{"formula": "Zr4CoPt", "sg": "P4/mcc", "case": "(101) surface, 8.3 Å film", "xc": "LDA", "work function [eV]": 3.25}
{"formula": "AuCuSi", "sg": "F-43m", "case": "(110) surface, 10.1 Å film", "xc": "r2SCAN+rVV10+SOC", "surface energy [J/m²]": 1.24}
{"formula": "monoclinic Sc2Zr2N3(001) surface", "sg": "C2/m, monoclinic", "case": "16.3-Å-thick slab", "xc": "SOGGA", "work function [eV]": 3.39}
{"formula": "rhombohedral BaMg2Au", "sg": "R3m, rhombohedral", "case": "point defect Cd_Au, 1/8 substitution", "xc": "PBEsol", "remark": "doubtful", "substitution energy [eV]": 1.14}
{"formula": "orthorhombic CoPt5(010) surface", "sg": "Cmmm, orthorhombic", "case": "17.4-Å-thick slab", "xc": "N12", "remark": "doubtful: it includes the strain energy of another functional's geometry", "surface energy [J/m²]": 1.91}
{"formula": "full-Heusler MnCo2Ge", "case": "point defect Cr_Co, 1/16 substitution", "xc": "PBEsol", "remark": "doubtful", "substitution energy [eV]": 0.36}
{"formula": "cubic Ti3Zn2N", "sg": "P4132, cubic", "case": "neutral point defect V_Zn, 24-atom supercell, elemental reference states", "xc": "LDA", "remark": "doubtful: it includes the strain energy of another functional's geometry", "defect formation energy [eV]": 2.55}
{"formula": "trigonal Ti6Pb2O", "sg": "P-3m1, trigonal", "case": "point defect Mn_Pb, 1/6 substitution", "xc": "HSE06", "density of states within about 0.4 eV of the Fermi level [states/eV per atom]": 0.436, "spin polarisation near the Fermi level [%]": 5.32, "net spin moment of the cell [μB]": 4.996, "largest spin moment on one atom [μB]": 4.158}
{"formula": "Fe6BSi2", "sg": "P31m", "case": "neutral Fe-on-Si antisite, 27-atom cell, from the pure elements", "xc": "PET-OMat-S (machine-learned potential)", "defect formation energy [eV]": 1.57}
{"formula": "monoclinic Au3GaSn(100) surface", "sg": "P21/m, monoclinic", "case": "10.9-Å-thick slab", "xc": "GAM", "density of states within about 0.2 eV of the Fermi level [states/eV per atom]": 0.324}
{"formula": "BaMg2", "sg": "P63/mmc", "xc": "PBEsol", "volume [Å³ per atom]": 32.4, "experimental value": "volume = 34.04 Å³/atom (293 K, diffraction)"}
{"formula": "orthorhombic CoNi(010) surface", "sg": "Pnma, orthorhombic", "case": "7.9-Å-thick slab", "xc": "r2SCAN+rVV10", "work function [eV]": 5.06}
{"formula": "tetragonal AgCuIn2Se4(100) surface", "sg": "I-42m, tetragonal", "case": "5.9-Å-thick slab", "xc": "PET-OMAD-S (machine-learned potential)", "surface energy [J/m²]": 0.74}
{"formula": "Ga3AlN3P", "sg": "R3m", "xc": "PBEsol", "shear modulus (Hill average) [GPa]": 81.79, "Young's modulus (Hill average) [GPa]": 207.4, "elastic constant C11 [GPa]": 280.5, "elastic constant C12 [GPa]": 95.80, "elastic constant C13 [GPa]": 73.29}
{"formula": "Ca6GaAl", "sg": "I4/mmm", "case": "(100) surface, 7.9 Å film", "xc": "PBEsol", "remark": "doubtful", "density of states within about 0.2 eV of the Fermi level [states/eV per atom]": 0.975}
{"formula": "cubic BaIrGe", "sg": "P213, cubic", "xc": "rev-vdW-DF2", "density of states within about 0.4 eV of the Fermi level [states/eV per atom]": 0.628}
{"formula": "orthorhombic TlHgCl3(100) surface", "sg": "Pnma, orthorhombic", "case": "9.1-Å-thick slab", "xc": "PBEsol", "surface energy [J/m²]": 0.18}
{"formula": "CdHgS2", "sg": "I-42d", "case": "(110) surface, 6.2 Å film", "xc": "optB88-vdW", "remark": "doubtful: it includes the strain energy of another functional's geometry", "surface energy [J/m²]": 0.49}
{"formula": "Hf6PtBi", "sg": "Pm-3", "case": "Pd substituting for Pt, 1 in 4", "xc": "r2SCAN", "density of states within about 0.4 eV of the Fermi level [states/eV per atom]": 0.790}
{"formula": "tetragonal TiTaWAl(110) surface", "sg": "P4mm, tetragonal", "case": "11.5-Å-thick slab", "xc": "PBEsol", "theoretical band gap [eV]": 0.00}
{"formula": "tetragonal FeNi2", "sg": "I4/mmm, tetragonal", "xc": "LDA", "remark": "doubtful: it includes the strain energy of another functional's geometry", "energy of formation [eV per atom]": -0.02}
{"formula": "InSbO3", "sg": "R3m", "case": "Pb substituting for Sb, 1 in 7", "xc": "r2SCAN", "net spin moment of the cell [μB]": 1, "largest spin moment on one atom [μB]": 0.140}
{"formula": "ZrS3", "case": "isolated sheet", "xc": "PBEsol", "electron affinity [eV]": 4.95}
{"formula": "trigonal ScAlN2(11-20) surface", "sg": "P3m1, trigonal", "case": "6.6-Å-thick slab", "xc": "PBEsol", "surface energy [J/m²]": 1.62}
{"formula": "BaNb7O9", "sg": "P4/mmm", "xc": "LDA", "density of states within about 0.4 eV of the Fermi level [states/eV per atom]": 0.298}
{"formula": "InGa5N3PAs2", "sg": "Cm", "xc": "PBEsol", "density of states within about 0.4 eV of the Fermi level [states/eV per atom]": 0.149, "energy of mixing from In6N3PAs2 and Ga6N3PAs2 in the P31m structure [meV/atom]": 61.91}
{"formula": "tetragonal Nb2MoCu", "sg": "P4/mmm, tetragonal", "case": "point defect W_Mo, 1/8 substitution", "xc": "HSE06", "substitution energy [eV]": 0.28}
{"formula": "monoclinic Ni3RuCo4Si3Ge", "sg": "Pm, monoclinic", "xc": "PET-OMat-S (machine-learned potential)", "bulk modulus [GPa]": 206}
{"formula": "monoclinic Ga3Al2As5", "sg": "Cm, monoclinic", "case": "point defect P_As (site 1 of 5), 1/15 substitution", "xc": "r2SCAN", "theoretical widest gap near the Fermi level [eV]": 1.356, "theoretical gap between filled and empty levels [eV]": 1.356, "experimental value": "Al0.40Ga0.60As (alloy, F-43m): band gap = 1.92 eV (film, 296 K, band-edge photoluminescence peak energy, composition by AES)"}
{"formula": "rhombohedral Cd3HgS2Te2", "sg": "R3m, rhombohedral", "case": "point defect P_Te (next to 1 Cd and 3 Hg), 1/8 substitution", "xc": "r2SCAN+D3(BJ)", "remark": "doubtful: the moment doesn't fit the electron count, so bands are partly filled on this k-mesh", "net spin moment of the cell [μB]": 0.556, "largest spin moment on one atom [μB]": 0.062}
{"formula": "tetragonal La2NiAl4Ge2(101) surface", "sg": "I4/mmm, tetragonal", "case": "16.6-Å-thick slab", "xc": "PET-OMat-S (machine-learned potential)", "surface energy [J/m²]": 1.01}
{"formula": "RbAg3Te2", "sg": "P-3m1", "case": "neutral Ag vacancy, 36-atom cell, from the pure elements", "xc": "PBEsol", "defect formation energy [eV]": 0.97}